{"formula": "antifluorite Na2S", "case": "-1.5% isotropic strain within the (110) plane", "xc": "GGA-PBEsol", "bulk modulus [GPa]": 32, "experimental value": "unstrained Na2S (antifluorite, Fm-3m): bulk modulus 49.4 GPa"}
{"formula": "CaSi2", "sg": "I4/mmm", "xc": "MACE-MPA-0 (machine-learned potential)", "volume [Å³/atom]": 24.0, "experimental value": "CaSi2 (P-3m1): volume 22.25 Å³/atom (diffraction)"}